DFT results

Formula	Space group	Case	Method	Remark	Result	lab value
SnO2	Pbca	-	r2SCAN	without LO-TO splitting	highest optical phonon frequency at Γ 740 1/cm	SnO2 (rutile, P42/mnm): highest zone-centre phonon = 779.5 cm⁻¹ (powder, 80 K, Raman spectroscopy)
La₂YC₃O₉F₃	Amm2, orthorhombic	-	r²SCANh	doubtful: it includes the strain energy of another functional's geometry	enthalpy of mixing ΔH_mix from the P6̄2m end members LaCO₃F and YCO₃F 7.119 meV/atom	-
V₂Pt₃Zn	P4/mmm, tetragonal	+0.75% uniaxial strain parallel to [001]	r2SCAN	without LO-TO splitting	highest optical phonon frequency at Γ 305 1/cm	-
TiPt₆Si₄	P6̄m2, hexagonal	-	mBEEF	-	average volume per atom 15 Å3/atom	-
B₅N₃PAs	Imm2, orthorhombic	6 GPa	r2SCAN	without LO-TO splitting	highest optical phonon frequency at Γ 1059 1/cm	-
NiInCu₂	I4̄m2, tetragonal	-	r2SCAN	-	mass per unit volume 9.353 g/cm^3; mean NN distance 2.631 Å; cell parameter a 3.868 Å; length of lattice vector c 7.135 Å; ⟨d_NN⟩ (In site, 12-fold coordination) 2.666 Å	-
ordered Sc₀.₅Ga₀.₂₅Al₀.₂₅N	I4̄, tetragonal	-	PBEsol	-	CBM effective mass 1.67 mₑ	-
W2RhAl	I4/mmm	-	HSE06	without LO-TO splitting	highest optical phonon frequency at Γ 338 1/cm	-
Zr₈LiPdAg₂	I4/mmm, tetragonal	strained +4.5% in shear between [100] and [001]	PET-OMat-S (machine-learned potential)	-	lowest zone-center optical phonon frequency (negative if imaginary) 57.70 1/cm	-
In₃AuBi₄	I4̄2m, tetragonal	lattice fixed to that of In₃AuSb₄	r2SCAN	-	electronic DOS in a window of about ±0.2 eV centered on the Fermi energy 0.453 states/eV per atom	-
ordered GaAs₀.₅Sb₀.₅	P3m1, trigonal	8 GPa	WC	-	average volume per atom 23 Å3/atom	-
Sr2AlNbO6	Fm-3m	-	LDA	-	theoretical E_g (direct) 3.044 eV	-
ordered LaZnAs₀.₂₅P₀.₇₅	Imm2, orthorhombic	-	r2SCAN	-	electronic DOS in a window of about ±0.4 eV centered on the Fermi energy 0.367 states/eV per atom; highest zone-center phonon frequency of the computed cell 339.9 1/cm; enthalpy of mixing ΔH_mix from the P63/mmc end members LaZnAs and LaZnP 3.372 meV/atom	-
ordered Sr₀.₇₅Ca₀.₂₅S	Pm3̄m, cubic	-	r2SCAN	-	CBM effective mass 0.42 mₑ	-
VCu	Pmma, orthorhombic	lattice fixed to that of VPt	MS-B86bl	-	electronic DOS in a window of about ±0.2 eV centered on the Fermi energy 1.005 states/eV per atom; mean Fermi velocity ⟨v_F⟩ 2.759 10⁵ m/s	-
zinc-blende carborundum	-	-	PBEsol	-	isotropic average of the lattice thermal conductivity tensor at 300 K 472.5 W/m·K; direction-averaged lattice contribution to the thermal conductivity at 300 K with every element isotopically pure 552.9 W/m·K	thermal conductivity = 5 W/(cm K), or 500 W/(m K) (3C, 298 K)